Simulation summary

Tl₂Cr₃Te₆ [C2/m]
functional: r2SCAN+rVV10
volume: 29.5 Å³ per atom

TiCrAs [P-62m]
functional: r²SCAN
largest atomic moment: 2.54 μB
magnetisation: 0.54 T
size of the spin polarisation at Fermi level: 50 %
lead of parallel spins over the best other order: 90 meV per magnetic atom

Zn₂Al₂S₅ [P2₁]
functional: r2SCAN+rVV10
density: 3.12 g/cm³
energy above competing phases: 30 meV/atom
cohesive energy: 4.04 eV/atom

BeSiP₂ [I-42d]
functional: diffusion Monte Carlo on cohesion (with LDA's fixed nodes, against r2SCAN+rVV10)
correction by diffusion Monte Carlo to the cohesive energy: -0.22 eV per atom

FeCo4 [I4/m]
functional: r²SCAN
largest atomic moment: 2.99 μB
magnetisation: 2.20 T
size of the spin polarisation at Fermi level: 64 %
lead of parallel spins over the best other order: 318 meV per magnetic atom
experiment: Fe0.2Co0.8 (alloy): saturation moment per atom = 1.95 μB

NaMgAs [P4/nmm]
functional: r2SCAN+rVV10
volume: 22.6 Å³ per atom
experiment: volume = 23.18 Å³/atom (diffraction)

(311) C15 HfCo₂ surface [Fd-3m]
functional: r²SCAN
surface energy: 2.53 J/m²

Ca₃Sn₂O₇ [Cmcm]
functional: G0W0 with spin-orbit coupling
calculated band gap: 4.88 eV

Sc₂NbNi₉ [P6₃/mmc]
functional: r²SCAN
magnetic moment: 0.00 μB per atom

(321) A15 Mo₃Ir surface
functional: LDA
work function: 4.61 eV

(120) ZnAlON surface [Pmn2₁]
functional: r²SCAN
surface energy: 1.89 J/m²

LiH₂AsO₄ [Pna2₁]
functional: the RPA on the volume (on r2SCAN's orbitals)
volume by the RPA: 11.41 Å³ per atom
experiment: volume = 11.31 Å³/atom (diffraction)

Pb15TiO17 [Pmm2]
functional: r2SCAN+rVV10
formation energy: -1.47 eV per atom

Ba₃Sb₂P [P-62m]
functional: r²SCAN
magnetic moment: 0.00 μB per atom

BeAl₂SiN₄ [Pmn2₁]
functional: r²SCAN
shear modulus: 149 GPa
Young's modulus: 364 GPa

BaPtO₃ [P6₃mc]
functional: r²SCAN
volume: 15.7 Å³ per atom